Experimentally, AuKI3 (P21/c) has a volume of 39.01 Å³/atom (diffraction). DFT-PBE gives AuKI₃ (P2₁/c, monoclinic) a volume per atom of 42.3 A^3/atom.
Experimentally, K2SO4 (Pnma) has a volume of 15.36 Å³/atom (200 K, diffraction). DFT-r2SCAN gives K2SO4 (P63mc) a volume per atom of 16.8 A^3/atom.
r2SCAN+D4 predicts that germanium arsenide (R3m, rhombohedral) has a volume per atom of 23.0 A^3/atom.
DFT-r2SCAN predicts that AgTlP₂Se₆ (P-31c, trigonal) has a volume per atom of 26.2 A^3/atom.
As measured, AuCsCl3 (Fm-3m) has a volume of 28.61 Å³/atom (diffraction). r2SCAN+rVV10 predicts that AuCsCl₃ (P4₂/n, tetragonal) has a volume per atom of 34.1 A^3/atom.
When ZnSiO3 (C2/c) is measured, the volume is 11.05 Å³/atom (diffraction). DFT-r2SCAN predicts that zinc metasilicate ilmenite has a volume per atom of 9.0 A^3/atom.
r2SCAN+rVV10 gives Ti3O4F3 (Pmmm) a volume per atom of 12.4 A^3/atom.
Measurements on V2O5 (Pmmn) find a volume of 12.65 Å³/atom (diffraction). r2SCAN+U predicts that vanadia (Fdd2, orthorhombic) has a volume per atom of 18.1 A^3/atom.